{"formula": "Ra2MgNpO6", "sg": "Fm-3m", "xc": "r²SCAN+U", "theoretical bandgap [eV]": 2.94}
{"formula": "RbLaPdO3", "sg": "C2/m, monoclinic", "xc": "r2SCAN", "electron effective mass me* along the b direction [m₀]": 0.18, "effective electron mass at 2° to the a direction [m₀]": 2.7, "electron effective mass along a direction 2° from the reciprocal axis c* [m₀]": 32}
{"formula": "Ca4Mg", "sg": "C2/m, monoclinic", "xc": "r2SCAN", "Ca–Mg nearest-neighbor distance [Å]": 3.44}
{"formula": "Sr2RhZn3Ga4", "sg": "P-4m2, tetragonal", "xc": "r2SCAN", "unscreened free-electron (Drude) plasma energy [eV]": 5.03, "lowest bare plasma energy over all polarisations [eV]": 3.16, "lowest plasmon excitation energy [eV]": 12.32, "−ε′/ε″ (633 nm)": 1.0, "solar absorptance of an opaque sample [%]": 33, "luminous transmittance T_lum for a 10 nm thin film [%]": 35}
{"formula": "Sb4O5F2", "sg": "P2_1/c, monoclinic", "xc": "r²SCAN+rVV10", "electron effective mass at 26° from the normal to the bc plane [m₀]": 1.9, "electron effective mass me* along the b direction [m₀]": 1.9, "me* at 4° from [10−1] [m₀]": 3.7}
{"formula": "stannite-type CuZn2InS4", "xc": "r2SCAN", "B/G ratio": 2.43, "longitudinal speed of sound [km/s]": 5.15, "transverse elastic wave velocity vt [km/s]": 2.65, "Debye velocity [km/s]": 2.97, "Debye temperature (ΘD) [K]": 324, "minimum lattice thermal conductivity [W/m·K]": 0.78, "experiment": "CuZn2InS4 (sphalerite, cation-disordered, F-43m): Debye temperature = 296 K (ceramic, calorimetric, heat capacity)"}
{"formula": "Ba2LuCrO6", "sg": "Fm-3m, cubic", "xc": "r²SCAN+U", "average Bader charge of Ba [e]": 1.58, "average Bader charge of Lu [e]": 2.16, "average Bader charge of Cr [e]": 2.22, "average Bader charge of O [e]": -1.25}
{"formula": "Rb4La3CeS8", "sg": "R-3m, rhombohedral", "xc": "r²SCAN+rVV10", "energy above the ground-state hull [meV/atom]": 0.0, "cohesive energy [eV per atom]": 4.99, "theoretical density [g/cm³]": 3.97}
{"formula": "Ti4CBi2", "sg": "Pbam, orthorhombic", "xc": "r2SCAN", "volume magnetization μ0M [T]": 0.066, "DOS spin polarization at EF [%]": 15}
{"formula": "C10H14N2O4", "sg": "P-1, triclinic", "xc": "r²SCAN+rVV10", "average atomic basin volume of carbon from Bader analysis [Å3]": 8.2, "average atomic basin volume of hydrogen from Bader analysis [Å3]": 4.8, "average atomic basin volume of oxygen from Bader analysis [Å3]": 15.9, "average atomic basin volume of nitrogen from Bader analysis [Å3]": 12.8}
{"formula": "CaMgZn", "sg": "Pbcm", "xc": "r2SCAN", "real permittivity ε′ at 633 nm": -16, "optical dielectric constant (imaginary part, 633 nm)": 11}
{"formula": "BiRh(SeO3)3", "sg": "P2_12_12_1, orthorhombic", "xc": "r2SCAN", "formation energy [eV per atom]": -0.94}
{"formula": "CdBiSb", "sg": "P1, triclinic", "xc": "r²SCAN+rVV10", "real permittivity ε′ at 633 nm": -20, "optical dielectric constant (imaginary part, 633 nm)": 25}
{"formula": "Ti2PdC", "sg": "Cmcm, orthorhombic", "xc": "r2SCAN", "unscreened free-electron (Drude) plasma energy [eV]": 2.96, "lowest bare plasma energy over all polarisations [eV]": 2.41, "lowest plasmon excitation energy [eV]": 11.99, "solar absorptance of an opaque sample [%]": 45, "luminous transmittance T_lum for a 10 nm thin film [%]": 25, "hyperbolic window width [eV]": 0.00}
{"formula": "CsPa2O6", "sg": "Fd-3m, cubic", "xc": "r2SCAN", "ε2 at 3 eV excluding the intraband (Drude) term": 0.24, "ε2 at 5 eV excluding the intraband (Drude) term": 2.7}
{"formula": "InHf4Te8", "sg": "R-3m", "xc": "r²SCAN+rVV10", "bulk modulus K [GPa]": 21}